DFT results

Cu2InAlO4 (P-3m1), (11-20) surface, film 4.6 angstroms in thickness / PBE+D3 / ionization potential: 4.44 eV
IrSn4 (Ccce), (001) surface, 6.3 Å film / rev-vdW-DF2 (remark: doubtful: it includes the strain energy of another functional's geometry) / surface energy: 0.95 J/m²
rock-salt NaCl (Fm-3m) / optB88-vdW / volume: 22.2 Å³ per atom [experiment: volume = 22.43 Å³/atom (298 K, diffraction)]
pyrite-type stannic oxide (Pa-3), In substitutional on Sn, sublattice concentration 1/8 / MS2 / computed widest gap near the Fermi level: 1.018 eV / computed gap between filled and empty levels: 0.000 eV [experiment: SnO2 (P42/mnm): band gap = 3.6 eV (n-type)]
In4Se3S (C2/m) / r²SCAN+D4 / computed band gap: 0.97 eV
α-cristobalite GeO2 (P41212), (100) surface, 9.9 Å film / PBE / ionization potential: 8.31 eV
BiSbTe3 (P21/m), sheet, 2 layers / r²SCAN+rVV10 / electron affinity: 4.30 eV
boron nitride (BN), Se substitutional on N in a sheet, sublattice concentration 1/16 / PBE / lattice constant a: 2.513 Å / height between the outermost atoms: 1.822 Å / mean distance from the doped site to its 3 nearest neighbours: 2.064 Å / change in area per atom: 0.122 %